First-principles data

DFT-LDA gives Tl5Sb4Bi (space group Cm, monoclinic) a cell volume per atom of 36.5 A^3/atom. GGA-PBEsol gives HfNbCSi (space group R3m, rhombohedral) a cell volume per atom of 14.5 A^3/atom. MACE-MPA-0 (machine-learned potential) predicts that Co3Ag3Sb2 (space group P4mm) has a cell volume per atom of 16.5 A^3/atom. PET-OMat-S+D3(BJ) (machine-learned potential) predicts that BaSrTiSnO6 (space group Pmmm, orthorhombic) (under 7.5 GPa) has a cell volume per atom of 12.7 A^3/atom. Measurements on RbYS2 (R-3m) find a volume of 26.95 Å³/atom (302 K, diffraction). GGA-PBEsol gives RbYS2 (space group R-3m, rhombohedral) a cell volume per atom of 26.4 A^3/atom. DFT-LDA predicts that HfZrAs3Se (space group P4mm, tetragonal) ((110)-plane biaxial strain: +1%) has a cell volume per atom of 18.6 A^3/atom. r²SCAN+D3(BJ) gives Mo3ReS8 (space group Pmm2, orthorhombic) a cell volume per atom of 17.8 A^3/atom. PET-OMat-S (machine-learned potential) predicts that MgHgSbBr (space group R3m, rhombohedral) has a cell volume per atom of 37.0 A^3/atom. When Nb2O5 (C2/c) is measured, the volume is 11.91 Å³/atom (diffraction). PET-OMAD-S+D3(BJ) (machine-learned potential) gives niobium pentoxide (space group P21/m, monoclinic) a cell volume per atom of 11.7 A^3/atom. In the lab, unstrained Ti2N (P42/mnm) shows a volume of 12.37 Å³/atom (diffraction). GGA-PBE gives ε-Ti2N (space group P42/mnm) (+1.5% uniaxial strain along [100]) a cell volume per atom of 12.5 A^3/atom. In the lab, unstrained BiScO3 (C2) shows a volume of 13.73 Å³/atom (diffraction). GGA-PBE predicts that bismuth scandate (space group R3c, rhombohedral) ((0001)-plane biaxial strain: -1%) has a cell volume per atom of 13.9 A^3/atom. GGA-PBEsol predicts that cesium lithium chromate (space group F-43m, cubic) ((111)-plane biaxial strain: +3%) has a cell volume per atom of 20.1 A^3/atom. MACE-MPA-0 (machine-learned potential) predicts that Al2NP (space group P3m1, trigonal) has a cell volume per atom of 15.2 A^3/atom. r2SCAN meta-GGA predicts that ordered BaZr0.5Ti0.5O3 (space group P4/mmm, tetragonal) (ε_[001] = +1%, uniaxial) has a cell volume per atom of 13.9 A^3/atom. Measurements on CsAu (Pm-3m) find a volume of 38.60 Å³/atom (293 K, diffraction). PET-OMAD-S (machine-learned potential) gives cesium auride (space group Pm-3m, cubic) a cell volume per atom of 36.0 A^3/atom. rev-vdW-DF2 gives PtSnV2Se8 (space group P3m1, trigonal) a cell volume per atom of 22.1 A^3/atom. GGA-PBE predicts that NbV2In (space group Ama2, orthorhombic) ((001)-plane biaxial strain: -0.75%) has a cell volume per atom of 16.6 A^3/atom. MACE-MPA-0 (machine-learned potential) gives NbTi2W3N6 (space group P3m1, trigonal) (under 2.5 GPa) a cell volume per atom of 10.0 A^3/atom. PBEsol+D3 predicts that Rb4HCl3 (space group P4/mmm) (-1% biaxial strain in the (100) plane) has a cell volume per atom of 33.3 A^3/atom. GGA-PBEsol gives Be2Mn (space group P63/mmc, hexagonal) ((0001)-plane biaxial strain: -0.8%) a cell volume per atom of 8.2 A^3/atom. PET-OMat-S (machine-learned potential) predicts that MnNiAsBr (space group P3m1, trigonal) (under 8 GPa) has a cell volume per atom of 15.3 A^3/atom. CHGNet 0.3.0 (machine-learned potential) gives TlGeI3 (space group R3m) (+1.6% uniaxial strain along [0001]) a cell volume per atom of 57.1 A^3/atom. Experimentally, Li2NiO2 (Immm) has a volume of 9.39 Å³/atom (diffraction). rev-vdW-DF2 gives Li2NiO2 (space group Immm, orthorhombic) a cell volume per atom of 9.4 A^3/atom. SevenNet-l3i5 (machine-learned potential) predicts that Co2WCrO8 (space group P2, monoclinic) has a cell volume per atom of 9.8 A^3/atom.